Computed values

| formula | space group | system | method | remark | result | lab value |
|---|---|---|---|---|---|---|
| KEuHfCrO6 | F-43m | - | PBE+U | - | largest on-site spin moment 6.569 Bohr magnetons | - |
| monoclinic NbMo$_3$S$_6$Se$_2$ | Pm, #6 | - | MACE-MPA-0 (machine-learned potential) | doubtful: it includes the strain energy of another functional's geometry | ΔH$_f$ -0.8 eV per atom | - |
| tetragonal In$_2$NP | P$\bar{4}$m2, #115 | - | DFT (PBE) | - | C$_{44}$ 44.26 GPa | - |
| tetragonal ordered Hf$_{0.5}$Ti$_{0.5}$O$_2$ | I$\bar{4}$m2, #119 | +1.5% biaxial strain in the (110) plane, other dimensions held | SCAN | doubtful | directionally averaged hole effective mass (harmonic mean) 2.696 m_0 | - |
| orthorhombic AlGa$_2$N$_3$ | Imm2, #44 | - | DFT (PBEsol) | - | computed E$_g$ 2.4 eV | AlGa2N3 (alloy, P63mc): band gap = 4.09 eV (film, photoluminescence peak) |
| tetragonal RbAgO | P4/nmm, #129 | - | DFT-LDA | - | lowest q = 0 optical phonon frequency ν$_{opt}$ (minus sign if imaginary) -65.06 cm^-1 | - |
| kappa-Al$_2$O$_3$ | - | +2% biaxial strain in the (001) plane | DFT (PBEsol) | - | CBM effective mass 0.36 m_0 | - |
| C54 RuAl$_2$ | - | - | r2SCAN meta-GGA | - | Debye temperature Θ$_D$ from the average sound velocity 591.8 K | Debye temperature = 520 K (orthorhombic TiSi2 type, ceramic, from elastic constants, ultrasonic pulse echo) |
| Nb2Ru3Co3 | P-4m2 | - | DFT (PBE) | - | N(E) within ~0.2 eV of E$_F$ 1.075 states/eV per atom | - |
| hexagonal HfVN$_2$ | P$\bar{6}$m2, #187 | +2.4% biaxial strain in the (0001) plane, other dimensions held | PW91 | - | N(E) within ~0.2 eV of E$_F$ 0.544 states/eV per atom; ⟨v$_F$⟩ 3.017 10⁵ m/s | - |
| monoclinic ordered In$_{0.5}$Ga$_{0.25}$Al$_{0.25}$N | Pm, #6 | - | HSE06 hybrid DFT | - | computed E$_g$ 2.0 eV | - |
| cubic ZnSO$_4$ | F$\bar{4}$3m, #216 | at 1.5 GPa | DFT (PBE) | - | length of lattice vector a 7.808 Å; ρ 2.253 g/cm^3; average nearest-neighbor distance ⟨d$_{NN}$⟩ 1.543 Å; shortest center-to-vertex distance in the O coordination polyhedron 1.470 Å; longest O–X distance (X = first-shell neighbor) 1.470 Å; ΔV/V -1.952 % | ZnSO4 (zinkosite, Pnma) at ambient pressure: density = 3.883 g/cm³ (298 K) |